Computed values

| Compound | Symmetry | Case | Method | Result | experiment |
|---|---|---|---|---|---|
| tetragonal SrCd2In2 | I4/mmm | wavelength: 300, thickness: 10 | GGA-PBEsol | lowest principal plasma energy 5.24 eV; 300 nm reflectivity 67 %; Q_LSP (−ε′/ε″) at 300 nm 1.23; color coordinate L* 82; color coordinate a* 2; b* color value (+ yellow, − blue) -5 | - |
| I-Cu2WS4 | I-42m | - | HSE | calculated energy band gap 2.47 eV | optical gap 2.1 eV (roughly, at an unstated temperature, by diffuse reflectance, on a powder) |